Simulation summary

Hg2 In1 Li2 (P4/mbm, #127) / r2SCAN meta-GGA / volume per atom: 20 Å³/atom
Cl6 K1 Mn1 Pb1 (C2/c, #15) / r2SCAN+U+rVV10 / volume per atom: 29 Å³/atom
Cu2 Ni5 Pt2 (C2/m, #12) / r2SCAN meta-GGA / volume per atom: 12 Å³/atom
Ca2Pt4GaAl3 (P-4m2) / r2SCAN meta-GGA / volume per atom: 19 Å³/atom
Br2 Rb5 S4 Sb1 (Amm2, #38) / r2SCAN+rVV10 / volume per atom: 37 Å³/atom
F6 Pb2 Pd1 (Cmce, #64) / r2SCAN meta-GGA / volume per atom: 16 Å³/atom
O1 S3 Zr2 (C2/m, #12) / r2SCAN meta-GGA / volume per atom: 19 Å³/atom
Pb5Zr4TiO15 (P1) / r2SCAN meta-GGA / volume per atom: 14 Å³/atom
Cl6 H3 Tl1 (R3m, #160) / r2SCAN+rVV10 / volume per atom: 26 Å³/atom
gehlenite (Ca$_2$Al$_2$SiO$_7$) / r2SCAN meta-GGA / volume per atom: 12 Å³/atom; vs measured: volume 12.57 Å³/atom (diffraction)
Al3 Cu2 Fe1 Sc1 Zr2 (Amm2, #38) / r2SCAN meta-GGA / volume per atom: 17 Å³/atom
LaRhSe (P3m1) / r2SCAN meta-GGA / volume per atom: 22 Å³/atom
Ba1 La3 (R$\bar{3}$m, #166) / r2SCAN meta-GGA / volume per atom: 43 Å³/atom
Ca1 Cs2 Fe1 I6 (C2/m, #12) / r2SCAN+U+rVV10 / volume per atom: 41 Å³/atom
Hf4GaAlN2 (P-6m2) / r2SCAN meta-GGA / volume per atom: 16 Å³/atom
Na2Ce(CO3)(PO4) (P21/m) / r2SCAN+U / volume per atom: 14 Å³/atom
Ca2 Fe1 Rh2 (Immm, #71) / r2SCAN meta-GGA / volume per atom: 20 Å³/atom
Ag1 Ba1 Cu5 P2 (P4/mmm, #123) / r2SCAN meta-GGA / volume per atom: 17 Å³/atom
Sb1 Se2 Sn6 Te3 (C2/m, #12) / r2SCAN+rVV10 / volume per atom: 29 Å³/atom
Ba7 Pd5 (C2/m, #12) / r2SCAN meta-GGA / volume per atom: 37 Å³/atom
Am1 Ge1 K1 S4 (P2$_1$, #4) / r2SCAN+rVV10 / volume per atom: 26 Å³/atom
La4 Pd1 Zn3 (P4/mmm, #123) / r2SCAN meta-GGA / volume per atom: 26 Å³/atom
TlPbBiS3 (P21/m) / r2SCAN+rVV10 / volume per atom: 27 Å³/atom
Am3 O6 Rb2 (C2/m, #12) / r2SCAN meta-GGA / volume per atom: 20 Å³/atom
Cu1 Rb1 Te1 (C2/m, #12) / r2SCAN+rVV10 / volume per atom: 31 Å³/atom
Mg17Al11Sn (Cm) / r2SCAN meta-GGA / volume per atom: 20 Å³/atom
In1 Ni1 Y4 (F$\bar{4}$3m, #216) / r2SCAN meta-GGA / volume per atom: 26 Å³/atom
B2 Fe1 W2 (Immm, #71) / r2SCAN meta-GGA / volume per atom: 10 Å³/atom
Ag5 Mg3 (P4/mmm, #123) / r2SCAN meta-GGA / volume per atom: 18 Å³/atom
Bi2 Sc6 V1 (P$\bar{6}$2m, #189) / r2SCAN meta-GGA / volume per atom: 24 Å³/atom
N6 O1 Os2 Sr6 (R$\bar{3}$, #148) / r2SCAN meta-GGA / volume per atom: 18 Å³/atom
Au2 Co3 La8 (C2/m, #12) / r2SCAN meta-GGA / volume per atom: 31 Å³/atom